Calculated properties

With MACE-MPA-0 (machine-learned potential), we obtain for Y2Ag4GaSi3 (space group Amm2) a mean atomic volume of 19 Å^3/atom.
Calculations on AlB2-type BaGa2 (space group P6/mmm) with PET-OMat-S (machine-learned potential) yield a mean atomic volume of 29 Å^3/atom.
With HSE06, we obtain for Ba2Cd6BiSb (space group Amm2) a mean atomic volume of 30 Å^3/atom.
With PBEsol, we obtain for Zr₂SiGeO₈ (space group I-4m2, #119) a mean atomic volume of 11 Å^3/atom.
Calculations on Cd₃HgZn₂Te₃Se₃ (space group Cm, #8) with LDA yield a mean atomic volume of 28 Å^3/atom.
Experiment gives NaCuSe (P4/nmm) a volume of 19.11 Å³/atom (diffraction). With r2SCAN, we obtain for NaCuSe (space group Cmcm, #63) a mean atomic volume of 22 Å^3/atom.
With r2SCAN, we obtain for KLiZnTe₂ (space group I-4m2, #119) a mean atomic volume of 29 Å^3/atom.
As measured, MgS (Fm-3m) has a volume of 17.61 Å³/atom (diffraction). With PBEsol, we obtain for magnesium sulfide (space group R3m, #160) a mean atomic volume of 23 Å^3/atom.